First-principles data

| formula | symmetry | expt. | theory | result |
|---|---|---|---|---|
| Lu₂ZrO₃F₄ | Aem2, No. 39 | - | HSE | computed direct gap Eg^dir 6.00 eV |
| CsPd₃Pb₅ | P6/mmm, No. 191 | - | r²SCAN | ρ 9.07 g/cc; energy relative to competing phases 48 meV/atom; cohesive energy 3.27 eV atom⁻¹; Fermi-level density of states 0.85 per eV per atom |
| K₂OsO₄ (potassium osmate) | I4/mmm, No. 139 | - | GGA-PBE | mean atomic volume 14.8 A^3/atom |
| NaInO2 | R-3m | - | r2SCANh | enthalpy of formation -1.88 eV atom⁻¹ |
| kesterite copper cadmium germanium sulfide | I4̄, No. 82 | Cu2CdGeS4 (Pmn21): volume = 19.85 Å³/atom (diffraction) | r²SCAN | mean atomic volume 19.9 A^3/atom |
| ScRh3B | Pmm2 | - | GGA-PBEsol | ρ 8.94 g/cc; Fermi-level density of states 0.74 per eV per atom |
| Sr₂FeO₃Br | P4/nmm, No. 129 | - | r²SCAN | largest atom-resolved magnetic moment 3.62 μB; magnetization 0.00 T; energy by which FM order is favored over the best competing order -245 meV per magnetic atom |
| SmBi | Fm-3m | formation enthalpy = -215.9 kJ/mol, or -1.119 eV/atom (powder, 300 K, direct isoperibolic reaction calorimetry) | r2SCAN+rVV10 | enthalpy of formation -1.19 eV atom⁻¹ |
| LuCu2ScS4 | Pm | - | r²SCAN | computed electronic band gap 1.19 eV |
| Ba₂Mn₄SbP₃ | P4mm, No. 99 | - | r2SCAN+rVV10 | enthalpy of formation -0.96 eV atom⁻¹ |
| HfTeSe | C2/m, No. 12 | - | r2SCAN+rVV10 | magnetic moment per atom 0.00 Bohr magnetons per atom |
| CsNbI6 | C2/c | - | HSE | computed electronic band gap 1.17 eV |
| ZrTi₂Ni₉ | R3̄m, No. 166 | - | r²SCAN | incompressibility 204 GPa |
| Fe₂SeS | P6̄m2, No. 187 | - | r²SCAN | ρ 5.58 g/cc; cohesive energy 4.05 eV atom⁻¹; Fermi-level density of states 0.207 per eV per atom |
| K₂Hg₇ | P3̄m1, No. 164 | - | r²SCAN | ρ 9.30 g/cc; energy relative to competing phases -13 meV/atom; cohesive energy 0.80 eV atom⁻¹; Fermi-level density of states 0.32 per eV per atom |
| Mn₈Ni₆Ge₃ | Pm3̄m, No. 221 | - | r²SCAN | enthalpy of formation 0.12 eV atom⁻¹ |
| TlAuSe | C2/m, No. 12 | - | r2SCAN+rVV10 | magnetic moment per atom 0.00 Bohr magnetons per atom |
| CuCl2·2H2O | C2/m | - | r2SCAN+rVV10 | largest atom-resolved magnetic moment 0.67 μB; magnetization 0.00 T; energy by which FM order is favored over the best competing order -18 meV per magnetic atom |
| NiScO₃ | R3, No. 146 | - | r2SCAN+U | largest atom-resolved magnetic moment 1.57 μB; magnetization 0.23 T; energy by which FM order is favored over the best competing order 24 meV per magnetic atom |
| Na₂CoN | P4/mmm, No. 123 | - | r²SCAN | enthalpy of formation -0.11 eV atom⁻¹ |
| Cs₂Se (cesium selenide) | P4/mmm, No. 123 | - | rev-vdW-DF2 | mean atomic volume 49.1 A^3/atom |
| HP3-silicon disulfide | - | SiS2 (Ibam): formation enthalpy = -250.6 kJ/mol, or -0.8658 eV/atom (298 K) | r2SCANh | enthalpy of formation -0.76 eV atom⁻¹ |
| Lu₂ScCoC₄ | Immm, No. 71 | - | r²SCAN | computed electronic band gap 0.00 eV |
| HfGeN₂ | R3m, No. 160 | - | GGA-PBE | ρ 8.05 g/cc; energy relative to competing phases 338 meV/atom; cohesive energy 5.76 eV atom⁻¹ |
| CsRbKP | F-43m | - | r²SCAN | mean atomic volume 35.4 A^3/atom |
| InMoI₂Br₄ | Pmma, No. 51 | - | r2SCAN+U+rVV10 | mean atomic volume 33.8 A^3/atom |
| NiO₂ (nickel dioxide) | Pnnm, No. 58 | - | r²SCAN | enthalpy of formation -0.86 eV atom⁻¹ |
| FeNi₃H | Pm3̄m, No. 221 | - | r²SCAN | largest atom-resolved magnetic moment 3.38 μB; magnetization 1.25 T; abs(P(EF)) 44 %; energy by which FM order is favored over the best competing order 26 meV per magnetic atom |
| TaIr | Cmcm, No. 63 | - | GGA-PBE | incompressibility 261 GPa |
| thortveitite-type manganese pyrovanadate | - | - | spin-polarised G₀W₀@HSE06 | onset of empty d states above EC in HSE06-based G0W0 0.00 eV |
| Rb₄BiSbCl₁₂ | R3̄m, No. 166 | - | r2SCAN+rVV10 | mean atomic volume 29.4 A^3/atom |
| Na2MnTiS4 | P2/m | - | r²SCAN | ρ 3.06 g/cc; cohesive energy 4.14 eV atom⁻¹; Fermi-level density of states 0.173 per eV per atom |